Computed values

tetragonal zirconium oxide | B3LYP | calculated energy gap: 6.08 eV; vs measured: band gap 5.8 eV (tetragonal)
Pd2NiSn2 (I4_1/amd, No. 141) | DFT-PBE | heat of formation: -0.32 eV/atom
ordered Sc0.4In0.4Al0.2N (R3m, No. 160), +2.4% (0001) biaxial strain | DFT (LDA) | cell volume per atom: 11.3 Å3/atom
ScGe2SbTe5 (P3m1, No. 156), -1% [11-20] uniaxial strain | PBE+D2 | hole eff. mass (directional harmonic avg.): 0.118 mₑ
W2TaSi3 (Cm, No. 8) | PET-OMAD-S (machine-learned potential) | compression modulus: 215 GPa
CdHgSe2 (P-4m2), on the lattice of CdHgS2 | PBE+D3 (remark: without LO-TO splitting) | top zone-centre optical mode: 248 cm^-1
InGaO3 (C2/m, No. 12), at p = 16 GPa | DFT-PBEsol | hole eff. mass (directional harmonic avg.): 1.777 mₑ
Rb3CsCl3I (Pm-3m) | DFT-r2SCAN | calculated minimum direct band gap: 4.941 eV
Ge11Si (P3m1, No. 156) | DFT-HSE06 (remark: doubtful: the step to a band edge, which was taken from another method's bands, may not hold here) | calculated energy gap: 0.19 eV
SrAl2ZrO6 (R32, No. 155), at p = 16 GPa | GW (G0W0@PBE) | calculated energy gap: 5.49 eV
rocksalt rubidium fluoride, -3% (110) biaxial strain | PET-MAD-S 1.6 (machine-learned potential) (remark: without LO-TO splitting) | top zone-centre optical mode: 207 cm^-1; vs measured: unstrained RbF (Fm-3m): highest zone-centre phonon 156 cm⁻¹ (far-infrared reflection)
ordered CdSe0.5Te0.5 (Cm, No. 8), +2% (001) biaxial strain | DFT-PBEsol | hole eff. mass (directional harmonic avg.): 0.136 mₑ | E_strained − E_unstrained: 5.344 meV per atom | average in-plane normal stress (+ tensile, − compressive): 1.479 GPa
KNa3NiO3 (Cc, No. 9) | PBE+U | heat of formation: -1.35 eV/atom
orthorhombic LaScO3 (Pnma), +4.5% uniaxial strain along [100], other dimensions held | MACE-MPA-0 (machine-learned potential) | lowest optical phonon frequency at Γ (imaginary shown as negative): 82.02 cm^-1
Gd2EuPd9As6 (C2/m, No. 12) | PBE+U | cell volume per atom: 18.6 Å3/atom
CsFeGaF6 (Imma, No. 74) | DFT-r2SCAN | magnetic moment: 0.00 Bohr magnetons per atom
SnRuN2 (R3m) | r²SCAN+rVV10 | DOS near E_F (about ±0.2 eV): 0.376 states/eV per atom | average band velocity magnitude at E_F: 2.666 10⁵ m/s
PdNi3Ge2Si2 (Pm, No. 6), -1% (001) biaxial strain | PET-OMat-S (machine-learned potential) | E_strained − E_unstrained: 1.697 meV per atom | average in-plane normal stress (+ tensile, − compressive): -2.029 GPa
Cd2Zn5O7 (R3m), on the lattice of Mg2Zn5O7 | vdW-DF-cx (remark: doubtful: the gap is so narrow that the bands may be crossed or inverted) | calculated energy gap: 0.08 eV
YIn2GaO6 (R3) | DFT-PBE | hole eff. mass (directional harmonic avg.): 1.933 mₑ | Voigt–Reuss–Hill shear modulus: 57.87 GPa | Young's modulus (Voigt–Reuss–Hill average): 153.5 GPa | elastic constant C11: 259.1 GPa | elastic constant C12: 137.8 GPa
ordered Sn0.25Ge0.75 (R3m, No. 160), -1% [11-20] uniaxial strain | DFT-r2SCAN | DOS near E_F (about ±0.2 eV): 0.034 states/eV per atom | E_strained − E_unstrained: 0.945 meV per atom | uniaxial stress (tension positive): -1.038 GPa
Pb3Sc2O5F2 (I4/mmm, No. 139) | DFT-r2SCAN | calculated energy gap: 2.82 eV
MgNi2O4 (Fddd, No. 70) | DFT-PBE (remark: not the ground state) | heat of formation: -1.33 eV/atom
K4PtNiH4 (P4/mmm, No. 123) | DFT-PBE (remark: without LO-TO splitting) | top zone-centre optical mode: 2006 cm^-1